formula	space group	method	remark	formation energy [eV per atom]	experimental value
Al$_4$CuNiIr$_2$	Cmmm, No. 65	PBE	-	-0.69	-
ordered SnS$_{1.25}$Se$_{0.75}$	R3m, No. 160	PBE	doubtful: it includes the strain energy of another functional's geometry	-0.33	-
LaCrO3	Pnma	PBE+U	-	-3.20	formation enthalpy = -1536 kJ/mol, or -3.184 eV/atom (298.15 K, from solid-state cell emf measured at 875-1175 K)
InGa2AlO6	R3	SevenNet-l3i5 (machine-learned potential)	-	-2.02	-
HfZrTi2O8	C222	revPBE	doubtful: it includes the strain energy of another functional's geometry	-3.15	-
ZrCdO$_3$	R3c, No. 161	PBEsol	-	-2.49	-
ordered Si$_{0.125}$Ge$_{0.875}$	P3m1, No. 156	PBE	-	0.02	-
ordered Sn$_{0.5}$Ge$_{0.5}$O	R-3m, No. 166	PBE	-	-0.70	-
WSSe	R3m	rev-vdW-DF2	-	-0.77	-
KGeI$_2$Br	P4/mmm, No. 123	SevenNet-0 (machine-learned potential)	-	-0.99	-
WTiSi$_4$	F222, No. 22	r2SCAN	-	-0.40	-
Sb$_6$C$_5$Se$_5$	Cm, No. 8	PBEsol	-	0.70	-